With PET-OMat-S+D3(BJ) (machine-learned potential), we obtain for hexagonal LiBeSb (P63mc) an average volume per atom of 16.1 Å³/atom. As measured, it has a volume of 16.78 Å³/atom (diffraction).
Calculations on orthorhombic Au3Ag (Fmmm) with r2SCAN+SOC yield an average volume per atom of 17.3 Å³/atom.
Calculations on tetragonal NiAuTe (P4/nmm) with HISS yield an average volume per atom of 18.1 Å³/atom.
With LDA, we obtain for tetragonal ordered ScTe0.5Se1.5 (P-4m2) an average volume per atom of 21.0 Å³/atom.
With r²SCAN, we obtain for tetragonal Ag2CdGeTe4 (I-4) an average volume per atom of 32.3 Å³/atom.
With BEEF-vdW, we obtain for ZrSe2 (R-3m) (+1.5% biaxial strain in the (0001) plane) an average volume per atom of 29.1 Å³/atom.
Calculations on hexagonal strontium iodide (P-62m) with LDA yield an average volume per atom of 34.9 Å³/atom. In the lab, SrI2 (Pbca) shows a volume of 41.18 Å³/atom (diffraction).
Calculations on cubic IrPtAl2 (Fm-3m) with LDA yield an average volume per atom of 13.7 Å³/atom.